Computed values

triclinic Tm3Bi13O24 (P1, triclinic) | HSE06 (remark: 4f levels left out) | calculated energy gap: 3.39 eV
orthorhombic Sr20Ge11 (Amm2, orthorhombic) | r2SCAN | calculated energy gap: 0.00 eV
monoclinic K3YRh2Te6 (C2/m, monoclinic) | HSE06 | calculated energy gap: 1.08 eV
Ba2CaH2O2 (I4/mmm) | HSE06 | calculated energy gap: 4.15 eV
orthorhombic LaGaO3 (Pnma) | DD-RSH-CAM with spin-orbit coupling | calculated energy gap: 6.47 eV; vs experiment: band gap = 4.4 eV
orthorhombic BaBeH4 (Pnma, orthorhombic) | HSE06 | calculated energy gap: 4.69 eV
trigonal MnGeO3(SO4) (P-3, trigonal) | HSE06 | calculated energy gap: 2.55 eV
orthorhombic Pb3Ti2W2O13 (Fmm2, orthorhombic) | HSE06 | calculated energy gap: 1.78 eV